ZnNaAsO4 (I-4, tetragonal) was studied in GGA-PBEsol, where its formation energy per atom equals -1.6 eV/atom.

Within r²SCAN, CaCu2Si (R-3m) is found to have a phonon-limited in-plane resistivity ρab at 300 K of 12.83 micro-ohm cm, a phonon-limited resistivity along the c axis at 300 K of 53.40 micro-ohm cm, a total EPC strength λ of 0.452 and an average distance an electron travels between collisions at 300 K of 8.782 nm.

Within GGA-PBEsol, VTi3C2 (R-3m, rhombohedral) (in the Ti3TaC2 lattice) is found to have a ρ(300 K) of 50 micro-ohm cm.

Al2In2N3P (Cm, monoclinic) was studied in LDA (remark: doubtful: it includes the strain energy of another functional's geometry), where its formation energy per atom equals -0.6 eV/atom.

Within HSE, PbIn (Fddd, orthorhombic) is found to have a DOS within ~0.4 eV of EF of 0.441 states/eV per atom.

TiCo5 (Cmmm) was studied in LDA (VWN), where its DOS within ~0.2 eV of EF equals 1.060 states/eV per atom, its DOS spin polarization near EF equals -44.90 % and its max. atomic spin moment ms equals 1.340 μ_B.

AgPdYGe2 (I-4m2, tetragonal) was studied in HSE, where its formation energy per atom equals -0.7 eV/atom.

Cu3Rh (I4/mmm, tetragonal) was studied in optB88-vdW, where its DOS within ~0.2 eV of EF equals 0.676 states/eV per atom and its average vF equals 2.109 10⁵ m/s.

Within GGA-PBEsol, LaSrS2F (P4/nmm, tetragonal) is found to have a formation energy per atom of -2.6 eV/atom.

Within LDA, Ba3Sr3S2Se4 (C2) is found to have a volume per atom of 30 Å3/atom.

Within r²SCAN, CdMgTe2 (Pmm2) is found to have a volume per atom of 35 Å3/atom.

AuSrSb (P-6m2, hexagonal) (+0.8% uniaxial strain parallel to [11-20]) was studied in r2SCAN+SOC, where its DOS within ~0.2 eV of EF equals 0.110 states/eV per atom.

BeS (P42/mnm) (+4.5% biaxial strain in the (001) plane) was studied in PET-MAD-S 1.6 (machine-learned potential), where its isotropic average of the lattice thermal conductivity tensor at 300 K equals 46.77 W/(m K), its κL perpendicular to c at 300 K equals 35.87 W/(m K), its κL,c(300 K) equals 68.58 W/(m K) and its average κL at 300 K (isotopically pure) equals 48.36 W/(m K).

Within r²SCAN, HgBeS2 (Cm, monoclinic) is found to have a theoretical bandgap of 1.5 eV.

InPd2Sr (R-3m, rhombohedral) was studied in GGA-PBEsol, where its volume per atom equals 23 Å3/atom.

Within MS-B86bl, HgTe (P3_221, trigonal) (remark: doubtful: it relaxed to a cell whose proportions differ from the given one's by over 8%) is found to have a volume per atom of 40 Å3/atom. As measured, HgTe (F-43m) has a volume of 34.01 Å³/atom (diffraction).

Within HSE, cubic TaKO3 (+2.4% uniaxial strain parallel to [001]) is found to have a theoretical bandgap of 3.5 eV. As measured, unstrained TaKO3 (perovskite, Pm-3m) has a band gap of 3.5 eV.

In3SbP3As (Amm2) (on the lattice of In3GaP3As) was studied in r²SCAN, where its DOS within ~0.2 eV of EF equals 0.290 states/eV per atom.

Pb2BaBr5Cl (Cm, monoclinic) was studied in SCAN+rVV10 (remark: doubtful: it includes the strain energy of another functional's geometry), where its formation energy per atom equals -1.7 eV/atom.

Zn3PI3 (Pm, monoclinic) was studied in WC, where its volume per atom equals 30 Å3/atom.

Li5Br4F (R-3m, rhombohedral) was studied in PET-MAD-S 1.6 (machine-learned potential), where its formation energy per atom equals -2.0 eV/atom.

Within MACE-MPA-0 (machine-learned potential), Y3Ir2Au (P4/mmm) is found to have a formation energy per atom of -0.8 eV/atom.

Ag2Li2KNBr2 (R-3m, rhombohedral) was studied in HSE, where its theoretical bandgap equals 1.5 eV.

InZnTi4C2 (P-6m2, hexagonal) was studied in HSE (remark: without LO-TO splitting), where its highest Γ-point phonon frequency equals 653 cm^-1.

Mg4CsAs3 (P4/mmm, tetragonal) was studied in GGA-PBEsol (remark: doubtful), where its static dielectric constant κ equals 14.

Within PBEsol+DMFT, 2H-NbS2 is found to have a maximum PM-phase persistent d-shell moment of 0.247 μ_B, a highest instantaneous on-site magnetic moment of the d electrons of 1.691 μ_B and a quasiparticle mass renormalisation of 1.170.

Within r²SCAN, WIn6O12 (R-3, rhombohedral) (biaxial ε∥ = +3%, (0001) plane) is found to have a theoretical minimum direct energy gap of 2.604 eV.

B2CSe (I-42d, tetragonal) was studied in LDA (remark: without LO-TO splitting), where its highest Γ-point phonon frequency equals 996 cm^-1.

ordered Mg0.5Zn0.5S (I4_1/amd, tetragonal) was studied in AM05, where its volume per atom equals 17 Å3/atom.

Au2PtBa3Sb3 (R32, rhombohedral) was studied in r²SCAN (remark: without LO-TO splitting), where its highest Γ-point phonon frequency equals 172 cm^-1.

Within GGA-PBEsol, Ni2MgP2 (Fmmm, orthorhombic) is found to have a DOS within ~0.4 eV of EF of 0.420 states/eV per atom.

Sr3Ba3Se2Te4 (C2, monoclinic) was studied in GGA-PBEsol, where its formation energy per atom equals -1.8 eV/atom.